Calculated properties

| crystal | space group | system | functional | remark | average volume per atom [A^3/atom] | expt. |
|---|---|---|---|---|---|---|
| GeSb2Se4 | I-4m2, #119 | - | LDA | - | 25 | - |
| MgCd2Zn3O6 | Cm, #8 | under biaxial strain of +1.2% in the (100) plane | r²SCAN | - | 13 | - |
| 4H-ZnS | P63mc | - | r²SCAN | - | 20 | volume 19.81 Å³/atom (4-layer polytype, diffraction) |
| ZrO2 | P42/nmc | +1% uniaxial strain along [001] | PBEsol | - | 11 | unstrained ZrO2 (P42/nmc): volume 11.13 Å³/atom (diffraction) |
| CsCl-type TiCo | - | - | PBE | doubtful | 13 | - |
| Cd4SnSiO8 | P2/m, #10 | - | PBE | - | 12 | - |
| LiNbO2 | P63/mmc | - | LDA | - | 9 | volume 9.66 Å³/atom (diffraction) |
| Nb2CSi | R-3m, #166 | - | LAK | - | 15 | - |
| ScGeSbSe4 | Cmme, #67 | - | PBE | - | 25 | - |
| LaAu | Cmcm, #63 | - | PBEsol | - | 27 | - |
| hcp Y | P63/mmc | at 3 GPa | PET-MAD-S 1.6 (machine-learned potential) | - | 31 | Y (P63/mmc) at ambient pressure: volume 33.01 Å³/atom (diffraction) |
| KNaTa2S6 | P4/mmm, #123 | under an applied pressure of 2 GPa | r²SCAN+D3(BJ) | - | 22 | - |
| half-Heusler NiMnSb | F-43m, #216 | - | WC | - | 17 | volume 17.29 Å³/atom (diffraction) |
| PtNi2 | I4/mmm, #139 | - | PET-OMat-S (machine-learned potential) | - | 13 | - |
| vanadium(IV) oxide(R) | - | +1% axial strain in the [100] direction | PET-OMat-S (machine-learned potential) | - | 10 | unstrained VO2 (P42/mnm): volume 9.77 Å³/atom (diffraction) |
| Ge (germanium) | - | - | r²SCAN | - | 23 | volume 22.64 Å³/atom (298 K, diffraction) |
| SiSn | Cm, #8 | - | PBE | - | 28 | - |
| tetragonal BiOCl | P4/nmm | - | PBE+D3(BJ) | - | 19 | volume 18.52 Å³/atom (diffraction) |
| WV3SeTe7 | Pm, #6 | under biaxial strain of +0.5% in the (001) plane | r²SCAN+rVV10 | - | 24 | - |
| CuPt-ordered In2PAs | - | - | r²SCAN | - | 27 | - |
| CaFe4O8 | R-3m | - | PBEsol | - | 11 | - |
| rock-salt lead monoselenide | Fm-3m, #225 | - | r²SCAN | - | 29 | volume 28.45 Å³/atom (120 K, diffraction) |
| CrTiZrN3 | Imm2 | +1% biaxial strain in the (001) plane | PBE | - | 10 | - |
| Si6CGe5 | P3m1, #156 | under biaxial strain of -3% in the (0001) plane | GFN1-xTB (tight binding) | - | 20 | - |